DFT results

* triclinic C8H9NOSe (P-1, #2), pressure: 1.5 GPa: rVV10 volume 9 Å³/atom
* Ti2CrCoPt2Al2 (Pmmm): PBEsol volume 14 Å³/atom
* hexagonal LaO3Y (P-6m2, #187), (0001) in-plane biaxial strain of -1.6%: HSE06 volume 20 Å³/atom
* Ti (P6/mmm), +1% uniaxial strain along [0001]: PBEsol volume 17 Å³/atom [experiment: unstrained Ti (P63/mmc): volume 17.66 Å³/atom (diffraction)]
* La2Ir3RhGe4 (P-4m2), at 20 GPa: LDA volume 16 Å³/atom
* rhombohedral Co3Ru2Si10 (R-3m, #166), pressure: 5 GPa: r²SCAN volume 13 Å³/atom
* orthorhombic F3IPdRb2 (Amm2, #38): HSE06 volume 25 Å³/atom
* monoclinic Ba2LaNbO6 (C2/m, #12), ε_[010] = +1.5%, uniaxial: HSE06 volume 16 Å³/atom [experiment: unstrained Ba2LaNbO6 (C2/m): volume 16.10 Å³/atom (diffraction)]
* tetragonal O2Zr (P42/nmc, #137): PET-OMat-S (machine-learned potential) volume 12 Å³/atom [experiment: volume 11.13 Å³/atom (diffraction)]
* trigonal Co7CuNi2 (P3m1, #156), pressure: 4 GPa: SevenNet-l3i5 (machine-learned potential) volume 11 Å³/atom
* rhombohedral CClN (R3m, #160): rVV10 volume 19 Å³/atom [experiment: CClN (Pmmn): volume 21.63 Å³/atom (diffraction)]
* monoclinic Hf2S2SeTe (Cm, #8), pressure: 1 GPa: rev-vdW-DF2 volume 24 Å³/atom